DFT results

Ti2Co5NiAl4 (space group I4/mmm, No. 139) | DFT (r2SCAN) | a 4.116 Å | c lattice constant 16.89 Å | theoretical density 6.464 g/cc | avg. NN distance r_NN 2.483 Å | shortest Ti nearest-neighbour distance 2.486 Å | maximum first-shell bond length around titanium 2.505 Å
indium monobismuthide (InBi) (space group P2/m, No. 10), P2/m ordering, 50% unlike pairs | DFT (r2SCAN) | a 7.132 Å | unit-cell parameter b 5.687 Å | c lattice constant 9.231 Å | theoretical density 8.939 g/cc | avg. NN distance r_NN 3.130 Å | lattice parameter β (conventional cell) 105.4 °
Zr4Ti4CuAg3 (space group Cm, No. 8) | DFT (r2SCAN) | a 8.840 Å | unit-cell parameter b 8.832 Å | c lattice constant 6.163 Å | theoretical density 6.974 g/cc | avg. NN distance r_NN 2.816 Å | lattice parameter β (conventional cell) 111.0 °
FePd5 (space group Cmmm, No. 65) | DFT (PBEsol) | a 3.828 Å | unit-cell parameter b 11.45 Å | c lattice constant 3.881 Å | theoretical density 11.48 g/cc | avg. NN distance r_NN 2.672 Å
ordered In0.6Al0.4P (space group R3m, No. 160) | DFT (r2SCAN) | a 4.049 Å | c lattice constant 49.74 Å | theoretical density 3.902 g/cc | avg. NN distance r_NN 2.448 Å | shortest P nearest-neighbour distance 2.355 Å | maximum first-shell bond length around phosphorus 2.563 Å
Sr2FeCrSe6 (space group Fm-3m, No. 225), pressurized to 2 GPa | DFT (PBEsol) | a 9.611 Å | theoretical density 5.663 g/cc | avg. NN distance r_NN 2.593 Å | shortest Cr nearest-neighbour distance 2.418 Å | maximum first-shell bond length around chromium 2.418 Å | volumetric change -3.005 %
C2H4Sb4 (space group P21/c) | r2SCAN+D3(BJ) | a 3.623 Å | unit-cell parameter b 16.51 Å | c lattice constant 12.34 Å | theoretical density 4.784 g/cc | avg. NN distance r_NN 1.909 Å | lattice parameter β (conventional cell) 104.4 °
C8H4As2 (space group P21/c), at 3 GPa | rVV10 | a 4.143 Å | unit-cell parameter b 9.106 Å | c lattice constant 9.898 Å | theoretical density 2.422 g/cc | avg. NN distance r_NN 1.260 Å | shortest As nearest-neighbour distance 1.734 Å
ZrW2MoSi4 (space group C2/m, No. 12) | DFT (PBEsol) | a 8.925 Å | unit-cell parameter b 4.218 Å | c lattice constant 6.618 Å | theoretical density 8.977 g/cc | avg. NN distance r_NN 2.477 Å | lattice parameter β (conventional cell) 97.76 °
trigonal barium silicide, +0.8% [11-20] uniaxial strain | DFT (r2SCAN) | a 4.053 Å | c lattice constant 5.366 Å | theoretical density 4.186 g/cc | avg. NN distance r_NN 2.729 Å | shortest Si nearest-neighbour distance 2.438 Å | maximum first-shell bond length around silicon 2.447 Å [measured: BaSi2 (high-pressure form, EuGe2 type, P-3m1): density = 4.26 g/cm³; unstrained BaSi2 (P-3m1): a = 4.065, c = 5.347 Å (polycrystal, powder XRD)]
RhIn3 (space group P4_2/mnm, No. 136), under biaxial strain of +1.5% in the (110) plane | DFT (r2SCAN) | a 7.055 Å | c lattice constant 7.295 Å | theoretical density 8.185 g/cc | avg. NN distance r_NN 2.672 Å | shortest In nearest-neighbour distance 2.639 Å | maximum first-shell bond length around indium 2.805 Å [measured: unstrained RhIn3 (P42/mnm): a = 6.983, c = 7.111 Å (single crystal, single-crystal XRD)]
PdGeS (space group Pca2_1, No. 29), under biaxial strain of -0.75% in the (010) plane | hybrid DFT (HSE06) | a 5.832 Å | unit-cell parameter b 5.965 Å | c lattice constant 5.797 Å | theoretical density 6.953 g/cc | avg. NN distance r_NN 2.338 Å | shortest Ge nearest-neighbour distance 2.286 Å
ordered In0.75Ga0.25P0.25As0.75 (space group P3m1, No. 156), under biaxial strain of -0.75% in the (0001) plane | DFT (r2SCAN) | a 4.164 Å | c lattice constant 13.89 Å | theoretical density 5.336 g/cc | avg. NN distance r_NN 2.537 Å | shortest P nearest-neighbour distance 2.553 Å | maximum first-shell bond length around phosphorus 2.556 Å
zinc molybdenum oxide (ZnMoO4) (space group C2/c, No. 15) | r2SCAN+rVV10 | a 6.373 Å | unit-cell parameter b 12.31 Å | c lattice constant 4.742 Å | theoretical density 5.340 g/cc | avg. NN distance r_NN 1.830 Å | lattice parameter β (conventional cell) 131.1 ° [measured: ZnMoO4 (P-1): density = 4.34 g/cm³]
YNiMn (space group Pmma, No. 51) | DFT (PBEsol) | a 3.699 Å | unit-cell parameter b 4.006 Å | c lattice constant 6.824 Å | theoretical density 6.652 g/cc | avg. NN distance r_NN 2.423 Å
BiSbSe4 (space group P-1, No. 2) | HSE06+D3 | a 5.995 Å | unit-cell parameter b 8.148 Å | c lattice constant 8.405 Å | theoretical density 6.166 g/cc | avg. NN distance r_NN 2.533 Å
CuNi2IO6 (space group R3, No. 146) | DFT (r2SCAN) | a 5.150 Å | c lattice constant 14.00 Å | theoretical density 6.254 g/cc | avg. NN distance r_NN 1.979 Å
beta-manganese monoboride, +0.75% [010] uniaxial strain | DFT (PBEsol) | a 5.347 Å | unit-cell parameter b 2.985 Å | c lattice constant 4.064 Å | theoretical density 6.733 g/cc | avg. NN distance r_NN 1.975 Å | shortest B nearest-neighbour distance 1.807 Å [measured: MnB (Pnma): a = 5.539, b = 2.962, c = 4.127 Å (single crystal, 295 K, single-crystal X-ray diffraction, on the paper's own axes); unstrained MnB (Pnma): density = 6.2 g/cm³ (288 K)]
BeCu2I4 (space group I-42m) | hybrid DFT (HSE06) | a 6.140 Å | c lattice constant 11.34 Å | theoretical density 5.000 g/cc | avg. NN distance r_NN 2.480 Å
In6AlP5Sb2 (space group R3m, No. 160) | DFT (r2SCAN) | a 4.254 Å | c lattice constant 73.61 Å | theoretical density 4.813 g/cc | avg. NN distance r_NN 2.575 Å | shortest Sb nearest-neighbour distance 2.655 Å | maximum first-shell bond length around antimony 2.822 Å
La2Ir3RhGe4 (space group P-4m2, No. 115), pressurized to 10 GPa | DFT (r2SCAN) | a 4.214 Å | c lattice constant 9.968 Å | theoretical density 11.71 g/cc | avg. NN distance r_NN 2.592 Å | shortest Ir nearest-neighbour distance 2.415 Å | maximum first-shell bond length around iridium 2.468 Å
Sc3As2Se (space group P-3m1) | DFT (r2SCAN) | a 3.876 Å | c lattice constant 9.507 Å | theoretical density 4.883 g/cc | avg. NN distance r_NN 2.710 Å
ordered ZrSnS2.5Se1.5 (space group P3m1, No. 156) | HSE06+D3 | a 3.704 Å | c lattice constant 24.63 Å | theoretical density 4.636 g/cc | avg. NN distance r_NN 2.592 Å | shortest Se nearest-neighbour distance 2.665 Å | maximum first-shell bond length around selenium 2.683 Å
La2PdP2 (space group P6_3/mmc, No. 194), pressurized to 1.5 GPa | DFT (r2SCAN) | a 4.259 Å | c lattice constant 14.92 Å | theoretical density 6.321 g/cc | avg. NN distance r_NN 2.792 Å | mean first-shell distance ⟨R⟩ for the P site 2.829 Å
LaZnSbS (space group R-3m, No. 166) | DFT (r2SCAN) | a 4.605 Å | c lattice constant 35.27 Å | theoretical density 5.509 g/cc | avg. NN distance r_NN 2.772 Å
HfPd4Al3 (space group R-3m, No. 166) | DFT (r2SCAN) | a 4.413 Å | c lattice constant 21.72 Å | theoretical density 9.316 g/cc | avg. NN distance r_NN 2.636 Å | shortest Hf nearest-neighbour distance 2.751 Å | maximum first-shell bond length around hafnium 2.768 Å
Fe2Co2Al3Si (space group P4/mmm, No. 123), -1% [001] uniaxial strain | DFT (PBEsol) | a 2.823 Å | c lattice constant 11.12 Å | theoretical density 6.345 g/cc | avg. NN distance r_NN 2.402 Å | shortest Fe nearest-neighbour distance 2.417 Å | maximum first-shell bond length around iron 2.449 Å
Sr2Cu3O5 (space group Immm, No. 71), under biaxial strain of -1.5% in the (001) plane | DFT (r2SCAN) | a 3.377 Å | unit-cell parameter b 3.858 Å | c lattice constant 18.76 Å | theoretical density 6.058 g/cc | avg. NN distance r_NN 2.060 Å | shortest O nearest-neighbour distance 1.929 Å
ordered Hf0.5Zr0.5O2 (space group I4_1/a, No. 88), under biaxial strain of -0.5% in the (001) plane | DFT (PBEsol) | a 5.023 Å | c lattice constant 10.33 Å | theoretical density 8.505 g/cc | avg. NN distance r_NN 2.055 Å | shortest Hf nearest-neighbour distance 2.052 Å | maximum first-shell bond length around hafnium 2.052 Å
FePt2Ni3 (space group Pmmm, No. 47), pressurized to 4 GPa | DFT (r2SCAN) | a 2.662 Å | c lattice constant 7.957 Å | theoretical density 13.95 g/cc | avg. NN distance r_NN 2.524 Å | avg. NN distance at the Fe site (12 neighbors) 2.549 Å
TiNb2 (space group Cmcm), +1% biaxial strain in the (100) plane | DFT (r2SCAN) | a 3.303 Å | unit-cell parameter b 13.23 Å | c lattice constant 4.889 Å | theoretical density 7.268 g/cc | avg. NN distance r_NN 2.714 Å | shortest Ti nearest-neighbour distance 2.767 Å
Al7P2As3Bi2 (space group R3m), -0.8% biaxial strain in the (0001) plane | DFT (r2SCAN) | a 4.063 Å | c lattice constant 71.00 Å | theoretical density 4.384 g/cc | avg. NN distance r_NN 2.467 Å | shortest P nearest-neighbour distance 2.364 Å | maximum first-shell bond length around phosphorus 2.449 Å